Calculations on HfNbCr4 in F-43m, #216 ((110) in-plane biaxial strain of -1.5%) with r2SCAN yield a volume of 14.0 Å³ per atom.
With vdW-DF3-opt1, we obtain for palladium(II) selenide in P4_2/mmc, #131 (under 3 GPa pressure) a volume of 20.9 Å³ per atom. In experiments on PdSe (P42/mbc) at ambient pressure, the volume is 19.50 Å³/atom (153 K, diffraction).